SrNiSi<sub>2</sub> in Cmcm
functional: PBEsol+DMFT
largest lasting moment of a d shell in the paramagnet: 0.042 μB
largest instantaneous moment of a d shell: 0.967 μB
mass enhancement of the quasiparticles: 1.085

PbAl<sub>2</sub>ZrO<sub>6</sub> in R32
functional: LDA
remark: doubtful: it includes the strain energy of another functional's geometry
energy of formation: -2.9 eV/atom

InGa<sub>4</sub>P<sub>2</sub>As<sub>3</sub> in Imm2, ε = -3% along [010], all other strain components zero
functional: PBEsol
hole mass (harmonic mean over directions): 0.295 m_e
energy relative to the unstrained cell: 9.534 meV/atom
uniaxial stress, positive in tension: -4.476 GPa

C<sub>12</sub>H<sub>6</sub>N<sub>2</sub>O<sub>2</sub>S in P2<sub>1</sub>/c
functional: r2SCAN+D3(BJ)
mean electron mass: 5.59 m_e

CrTiBr<sub>5</sub> in Immm
functional: PBEsol
volume: 29 Å³/atom

PbHf<sub>2</sub>ZrO<sub>7</sub> in P2<sub>1</sub>/m
functional: r2SCAN
calculated band gap: 3.6 eV

InBiSi<sub>2</sub>O<sub>7</sub> in C2
functional: MACE-MPA-0 (machine-learned potential)
volume: 13 Å³/atom

ZrNi<sub>2</sub>Si<sub>2</sub> in I4/mmm, -1% (100) biaxial strain
functional: HSE12
calculated band gap: 0.0 eV

Sc<sub>6</sub>O<sub>6</sub>SeS<sub>2</sub> in P-31m
functional: PBEsol
calculated band gap: 1.6 eV

MgIr<sub>2</sub>Al<sub>2</sub> in Pmmn
functional: rev-vdW-DF2
density of states within about 0.2 eV of the Fermi level: 0.284 states/eV per atom

Sc<sub>3</sub>VCo<sub>4</sub> in R-3m
functional: PBEsol
energy of formation: -0.3 eV/atom

PbHg3Te4 in R3m
functional: PET-OMAD-S (machine-learned potential)
energy of formation: -0.1 eV/atom

Cd<sub>4</sub>S<sub>3</sub>Te in C2/c
functional: vdW-DF-cx
remark: doubtful: it includes the strain energy of another functional's geometry
energy of formation: -0.6 eV/atom

AgAlS2 in P3m1
functional: PET-OMat-S (machine-learned potential)
volume: 19 Å³/atom
experiment: volume 18.14 Å³/atom (diffraction)

Cr2FeGaN in P4/mmm
functional: rMS-RPBEl
remark: doubtful
volume: 11 Å³/atom

LiNbOsSn in F-43m
functional: PBEsol
static permittivity: 45

SiC2N4 in Pn-3m
functional: G0W0+BSE
remark: doubtful: the result may have an error that comes from the set-up or the analysis
median energy of the optical transitions: 7.453 eV

C<sub>10</sub>H<sub>6</sub>O<sub>6</sub> in C2/c, under 4.5 GPa
functional: r2SCAN+D3(BJ)
lowest optical phonon at the zone centre (negative if imaginary): 81.14 cm⁻¹

K<sub>2</sub>SiAsP in Ima2, -0.8% [001] uniaxial strain
functional: HSE06
calculated band gap: 1.9 eV

SrPtSn<sub>2</sub>Ge in I4mm
functional: r2SCAN+rVV10
volume: 24 Å³/atom

NaHgN3O6 in R3
functional: r2SCAN
volume: 15 Å³/atom

Gd<sub>2</sub>BiO<sub>2</sub> in I4/mmm, applied [001]–[100] shear of +1.5%
functional: r2SCAN
density of states within about 0.2 eV of the Fermi level: 0.127 states/eV per atom
spin polarisation near the Fermi level: -3.21 %
largest spin moment on one atom: 6.913 μB
energy relative to the unstrained cell: 0.349 meV/atom
shear stress: 0.358 GPa

AuAg<sub>4</sub>In in Cmmm
functional: HSE06
bulk modulus: 93 GPa

Lu<sub>2</sub>Si<sub>2</sub>S<sub>7</sub> in C2/m
functional: HSE06
calculated band gap: 2.6 eV